With r2SCAN meta-GGA, we obtain for Ga1 Ge1 Mn1 [P4/nmm] an atomic volume of 16.2 Å³ per atom.
Experiment gives HgSe (F-43m) a volume of 28.07 Å³/atom (diffraction). Calculations on zinc-blende mercury selenide with GGA-PBE yield an atomic volume of 30.7 Å³ per atom.
With r2SCAN+U, we obtain for NiVF4 [I-4m2] an atomic volume of 12.9 Å³ per atom.
With r2SCAN meta-GGA, we obtain for Be2 F2 O4 S1 [C2] an atomic volume of 10.6 Å³ per atom.
Calculations on Ag1 Cl6 Tc1 [C2/c] with r2SCAN+rVV10 yield an atomic volume of 22.5 Å³ per atom.
Calculations on B2 Rh1 Sc1 [Pnma] with r2SCAN meta-GGA yield an atomic volume of 11.3 Å³ per atom.
With r2SCAN meta-GGA, we obtain for Ba2 Cd3 K1 Pb3 [P6$_3$/mcm] an atomic volume of 35.1 Å³ per atom.
Calculations on Li1 Pr1 Pt1 Sn1 [P6$_3$mc] with r2SCAN meta-GGA yield an atomic volume of 21.8 Å³ per atom.